{"compound": "HfTiAuCu", "space_group": "P4mm", "method": "BEEF-vdW", "N(E) within ~0.4 eV of EF [states/eV per atom]": 0.573}
{"compound": "In", "space_group": "Cmcm", "method": "PBEsol", "volume [Å^3/atom]": 25.8, "experimental value": "In (I4/mmm): volume 26.02 Å³/atom (diffraction)"}
{"compound": "Zr6Ti4AgPd", "space_group": "I4/mmm", "method": "PBEsol", "minimum optical phonon frequency ω_min at the Γ point (imaginary modes negative) [1/cm]": 55.36}
{"compound": "BaScAgSe3", "space_group": "Cmcm", "method": "PET-OMAD-S (machine-learned potential)", "minimum optical phonon frequency ω_min at the Γ point (imaginary modes negative) [1/cm]": 44.65}
{"compound": "Sn2Cd2SeTe3", "space_group": "Pm", "method": "PBEsol", "remark": "doubtful", "total (electronic + ionic) dielectric constant": 22.6}
{"compound": "Ca2PtAu", "space_group": "P4/mmm", "method": "PBEsol", "compression modulus [GPa]": 66}
{"compound": "LaRuRhP2", "space_group": "I-4m2", "method": "SevenNet-l3i5 (machine-learned potential)", "VRH shear modulus G [GPa]": 27.76, "VRH-averaged elastic modulus E [GPa]": 76.08, "elastic constant C11 [GPa]": 203.5, "elastic constant C12 [GPa]": 99.59, "elastic constant C13 [GPa]": 72.41, "elastic constant C33 [GPa]": 88.79}
{"compound": "CaMg3Te4", "space_group": "Pm-3m", "method": "revM06", "remark": "doubtful: it includes the strain energy of another functional's geometry", "ΔE_mix vs. Fm-3m CaTe and Fm-3m MgTe [meV per atom]": 51.67}
{"compound": "CsRbCdZrO4", "space_group": "I-4", "method": "HSE06", "remark": "doubtful: it includes the strain energy of another functional's geometry", "ΔE_mix vs. I-4 Rb2CdZrO4 and I-4 Cs2CdZrO4 [meV per atom]": 9.593}
{"compound": "Cs2SI3ClBr2", "space_group": "Fmm2", "method": "PBEsol", "compression modulus [GPa]": 11}
{"compound": "CsRbTl2Hg2S4", "space_group": "P2", "method": "PBEsol", "E_f [eV atom⁻¹]": -0.55}
{"compound": "Ti3VGa2N2", "space_group": "P3m1", "method": "SG4", "calculated energy gap [eV]": 0.00}
{"compound": "Cd3ZnS2Te2", "space_group": "R3m", "method": "Stillinger-Weber (force field)", "compression modulus [GPa]": 54}
{"compound": "TiTe2", "space_group": "P63mc", "method": "optPBE-vdW", "volume [Å^3/atom]": 28.8, "experimental value": "TiTe2 (P-3m1): volume 26.76 Å³/atom (diffraction)"}
{"compound": "Sr5N2S2", "space_group": "C2/m", "method": "PBEsol", "remark": "doubtful", "mean clamped-ion dielectric constant": 5.942, "long-wavelength refractive index n∞ averaged over polarisation directions": 2.438}
{"compound": "Ba3P2Se8", "space_group": "R-3m", "method": "r2SCAN", "remark": "doubtful", "mean clamped-ion dielectric constant": 6.266, "long-wavelength refractive index n∞ averaged over polarisation directions": 2.503}